{"formula": "Tb2AlTe", "sg": "Cmcm", "xc": "DFT (r2SCAN)", "atomic volume [Å3/atom]": 27.4}
{"formula": "ZrMoN", "sg": "P4/nmm, tetragonal", "xc": "OFR2", "atomic volume [Å3/atom]": 13.3}
{"formula": "Sr2Cu6P5", "sg": "I4/mmm", "xc": "DFT (r2SCAN)", "atomic volume [Å3/atom]": 15.8, "measured": "volume = 16.06 Å³/atom (293 K, diffraction)"}
{"formula": "AgTi2(PO4)3", "sg": "R-3c", "case": "no spin", "xc": "hybrid DFT (HSE06)", "atomic volume [Å3/atom]": 12.9}